First-principles data

At the GFN1-xTB (tight binding) level, wurtzite InN (space group P63mc) (+3% biaxial strain in the (0001) plane) shows a volume per atom of 18 Å³ per atom. Measurements on unstrained InN (P63mc) find a volume of 15.39 Å³/atom (diffraction). At the LDA level, face-centered cubic Au shows a DOS within ~0.2 eV of EF of 0.281 states/eV per atom, a mean Fermi velocity ⟨vF⟩ of 13.43 10⁵ m/s, a Voigt–Reuss–Hill shear modulus of 26.53 GPa, an E_Hill of 76.12 GPa, an elastic constant C11 of 213.2 GPa and an elastic constant C12 of 184.1 GPa. In experiments on it, the shear modulus is 29.27 GPa (single crystal, 0 K, Hill average of measured single-crystal constants), the Young's modulus is 74.5 GPa (electrodeposit), the C11 is 186 GPa (single crystal, 298 K, adiabatic) and the C12 is 161 GPa. According to PBE+U, Fe₂RbCsF₈ (space group P4/nmm) has a volume per atom of 17 Å³ per atom. According to PBE, VO₂ (space group Pmc2₁) (+1.5% biaxial strain in the (001) plane) (remark: not the ground state) has a d_max from V to its first coordination shell of 2.063 Å and an out-of-plane strain ε⊥ for the (001) orientation of -1.976 %. At the r²SCAN level, Ag2LiScCl6 (space group Fm-3m) (at 4.5 GPa) shows an electron effective mass of 0.36 m_e. At the PBEsol level, LiTiO2 (space group R-3m) shows a volume per atom of 11 Å³ per atom. At the PBEsol level, ordered In₁.₅Al₀.₅O₃ (space group R3) shows a lattice constant a of 5.337 Å, a unit cell dimension c of 14.07 Å, a crystallographic density Dx of 6.710 g/cc and an average nearest-neighbor distance ⟨dNN⟩ of 1.996 Å. At the PBE level, Sn₄CuAu₃ (space group Pmma) shows a DOS within ~0.4 eV of EF of 0.364 states/eV per atom.